Simulation summary

[DFT (PBE)] FeLaTe3 (space group Pm-3m): E_form = -0.44 eV per atom
[PET-OMat-S (machine-learned potential)] PtBi2 (platinum dibismuthide) (space group P31m), (0001) plane strained biaxially by -4.5%: average volume per atom = 26.6 Å^3/atom; vs measured: unstrained PtBi2 (Pa-3): volume = 25.08 Å³/atom (diffraction)
[MACE-MPA-0 (machine-learned potential)] AlBi2FeO6 (space group P4/mmm): incompressibility = 134 GPa
[non-SCC DFTB (tight binding)] α-quartz SiO2 (space group P3221), -2% biaxial strain in the (0001) plane: average volume per atom = 11.8 Å^3/atom; vs measured: unstrained SiO2 (P3121): volume = 12.62 Å³/atom (diffraction)
[PET-OMat-S (machine-learned potential)] ordered MnS0.5Te0.5 (space group P-6m2), shear strain of +1.2% between the [11-20] and [0001] directions: energy difference ΔE with respect to the unstrained lattice = 0.249 meV atom⁻¹, shear stress τ = 0.336 GPa
[DFT (PBEsol)] CoFe2O4 (space group Fd-3m), -3% biaxial strain in the (001) plane, other dimensions held: calculated electronic band gap = 0.00 eV
[GFN1-xTB (tight binding)] S2Se2TiW (space group P-6m2) (remark: without LO-TO splitting): highest-frequency Γ mode without LO–TO splitting = 435 cm⁻¹
[rev-vdW-DF2] 2H-tungsten ditelluride (space group P63/mmc): G_VRH = 33.31 GPa, E_Hill = 78.42 GPa, C11 = 134.2 GPa, C12 = 25.60 GPa, C13 = 11.75 GPa; vs measured: WTe2 (Pmn21): Young's modulus = 149.1 GPa (monolayer)